DFT results

crystal & symmetry & system & method & remark & result & measured \\
\hline
AgCu7 & Fm-3m & - & PBEsol & - & enthalpy of formation 0.1 eV/atom & - \\
Ti-Co-Pt compound Ti$_{5}$Co$_{4}$Pt & P4/mmm, tetragonal & - & TM & - & magnetization M 0.4 μB per atom & - \\
Cd$_{3}$SnTe$_{3}$S & Cm, monoclinic & - & r2SCAN & - & mean atomic volume 31 Å³/atom & - \\
Sc-Pt-Ag compound ScPt$_{6}$Ag & P4/mmm, tetragonal & - & r2SCAN & - & bulk modulus B 218 GPa & - \\
Sc3SnO2 & P63/mmc & - & r2SCAN+D3(BJ) & - & mean atomic volume 14 Å³/atom & - \\
CuAu-type NbIr & - & [001] axis strained uniaxially by -2% & r2SCAN & - & a 2.880 Å; c-axis lattice parameter 3.798 Å; theoretical density 15.02 g/cm^3; average nearest-neighbour interatomic distance 2.785 Å; shortest Nb–neighbor distance in the first coordination shell 2.785 Å; maximum first-shell bond length around niobium 2.880 Å & unstrained NbIr (L1_0, P4/mmm): density 15.2 g/cm³; unstrained NbIr (P4/mmm): a = 2.848, c = 3.859 Å (diffraction) \\
SnGeSeTe & Pm & -3% biaxial strain in the (001) plane & LDA & doubtful: this method may have relaxed the cell to another structure than the given one & energy relative to the unstrained structure 6.162 meV atom⁻¹; average in-plane stress (σ$_{xx}$ + σ$_{yy}$)/2 (tensile > 0) -1.372 GPa & - \\
C$_{8}$H$_{5}$ClN$_{4}$ & P$\bar{1}$, triclinic & (001)-plane biaxial strain: +1% & r2SCAN & - & calculated minimum direct band gap 3.007 eV & - \\